First-principles data

formula	symmetry	system	measured	theory	remark	result
SrZnWO5	C2/c, no. 15	-	-	EV93	doubtful	hole mass (harmonic mean over directions) 3.181 m_e
ScNaTe2	P-421m, no. 113	-	ScNaTe2 (R-3m): band gap 1.2 eV (powder, optical absorption)	HSE06	-	calculated band gap 1.3 eV
Sr2SiS4	P21/m, no. 11	-	-	HSE06	-	energy of formation -1.7 eV/atom
3R-NbSe2	R3m	-	-	GFN1-xTB (tight binding)	doubtful: it relaxed to a cell whose proportions differ from the given one's by over 8%; without LO-TO splitting	top optical phonon 266 cm-1
WMoIrCo	Pmmm, no. 47	(001) biaxial strain, ε = -1.2%	-	HISS	-	density of states within about 0.2 eV of the Fermi level 0.350 states/eV per atom; mean Fermi velocity 8.561 10⁵ m/s; energy relative to the unstrained cell 7.890 meV/atom; mean in-plane stress, positive in tension -7.815 GPa
Pb3SiGe4	Pmm2, no. 25	-	-	PET-MAD-S 1.6 (machine-learned potential)	-	energy of formation 0.2 eV/atom
Ba3In2As2P2	C2, no. 5	-	-	PBEsol	-	mean electron mass 0.20 m_e
HfGeO4	Cmmm	-	-	GW (G0W0@r²SCAN)	-	calculated band gap 3.7 eV
CsGdO2	P63/mmc, no. 194	-	-	PBEsol	-	net moment 1.8 μB/atom
HfFe4Pd	F-43m, no. 216	-	-	r²SCAN+SOC	-	density of states within about 0.2 eV of the Fermi level 0.726 states/eV per atom; largest spin moment on one atom 2.575 μB; largest orbital moment on one atom, in size 0.048 μB
In3Ga2As4Sb	R3m, no. 160	P = 3 GPa	-	optPBE-vdW	-	lowest optical phonon at the zone centre (negative if imaginary) 22.23 cm⁻¹
TiNbRu3Ga	Amm2, no. 38	[001] axis strained uniaxially by -3%	-	r2SCAN	-	lowest optical phonon at the zone centre (negative if imaginary) 133.6 cm⁻¹
ordered Zr2Ge0.5Si0.5	I422, no. 97	(100) plane strained biaxially by -4.5%, remaining dimensions unchanged	-	HISS	-	lowest optical phonon at the zone centre (negative if imaginary) 155.3 cm⁻¹
NbNi2	I4/mmm, no. 139	-	-	BLYP	-	bulk modulus 172 GPa
dinickel germanide (Ni2Ge)	P63/mmc, no. 194	(11-20) biaxial strain, ε = -0.5%	-	r2SCAN	-	volume 11 Å³/atom
InGaAl2N4	Amm2, no. 38	-	-	PET-OMAD-S (machine-learned potential)	-	energy of formation -0.8 eV/atom